Calculated properties

Experimentally, bulk BiSbSe2Te (alloy, R-3m) has a band gap of 0.26 eV (5 K, onset of infrared transmittance). With HSE06 hybrid DFT, we obtain for a two-dimensional structure of BiSbSe2Te (R3m) (1 layer) a calculated band gap of 1.37 eV. Calculations on Au3Bi (Pmmn) with DFT (PBE) yield a calculated band gap of 0.00 eV. In experiments on Ta2O5 (Amm2), the band gap is 4.0 eV (powder, diffuse reflectance). With DFT (PBEsol), we obtain for Ta2O5 (Pmmn) a calculated band gap of 2.27 eV. Calculations on a (100)-oriented SrPbZrTiO6 surface (I-4) (8.6 Å film) with r2SCAN meta-GGA yield a calculated band gap of 2.90 eV. With HSE06@PBE, we obtain for a (10-10)-oriented Ga5AlN6 surface (P31m) (14.3 Å film) a calculated band gap of 3.35 eV. Experimentally, WS2 (R3m) has an optical gap of 2.07 eV (3R). Calculations on rhombohedral tungsten disulfide with optB88-vdW yield a calculated band gap of 0.90 eV. Calculations on a (111) film of LiCd (about 8 Å thick) with PBE+D3(BJ) yield a calculated band gap of 0.00 eV. Calculations on YAl3O6 (Cm) with r2SCAN meta-GGA yield a calculated band gap of 4.70 eV. Calculations on ordered Mg0.75Zn0.25O (Pm) with HSE06@PBE yield a calculated band gap of 4.38 eV. With rev-vdW-DF2, we obtain for Hf3MoN2 (C2) a calculated band gap of 0.00 eV. Calculations on a sheet of HfSnSe3Te (Cm) (2 layers) with PBE+D3(BJ) yield a calculated band gap of 0.00 eV. With HSE06@PBE, we obtain for a (100)-oriented Ba2CaB2O6 surface (C2/m) (8.4 Å film) a calculated band gap of 4.45 eV. Calculations on a (110) film of Ba2YNbO6 (about 9 Å thick) with HSE06 hybrid DFT yield a calculated band gap of 3.55 eV. With DFT (PBEsol), we obtain for a (11-20)-oriented IrPd surface (R-3m) (6.8 Å film) a calculated band gap of 0.00 eV. Calculations on a two-dimensional structure of ZrSnSe4 (P2/m) (1 layer) with DFT-LDA yield a calculated band gap of 0.00 eV. Calculations on a (11-20)-oriented ordered LiCl0.6Br0.4 surface (R-3m) (3.6 Å film) with HSE06 hybrid DFT yield a calculated band gap of 5.93 eV. With r2SCAN+rVV10, we obtain for a (001)-oriented lutetium niobate surface (P2/c) (5.2 Å film) a calculated band gap of 4.42 eV. Measurements on SnSSe (alloy, P-3m1) find a band gap of 1.59 eV (nanostructure, diffuse reflectance). Calculations on a two-dimensional structure of SnSSe (Cm) (1 layer) with HSE06@PBE yield a calculated band gap of 1.56 eV. Calculations on HfZrSn2O8 (P222) with HSE06@PBE yield a calculated band gap of 4.44 eV. With PBE0@PBE, we obtain for a two-dimensional structure of ordered Sn0.5Ge0.5Se (Pmc2_1) (3 layers) a calculated band gap of 1.43 eV. Calculations on a (010)-oriented GeSi2N4 surface (P2_1/m) (5.9 Å film) with HSE06@PBE yield a calculated band gap of 2.86 eV. With DFT (PBEsol), we obtain for a (001)-oriented Co2Cu surface (P2/m) (6.1 Å film) a calculated band gap of 0.00 eV. With r2SCAN meta-GGA, we obtain for InAlO3 (R32) a calculated band gap of 2.96 eV. Calculations on a thin (001)-oriented layer of titanium disilicide (about 9 Å thick, with Zr for the outermost Ti) with DFT-LDA yield a calculated band gap of 0.00 eV.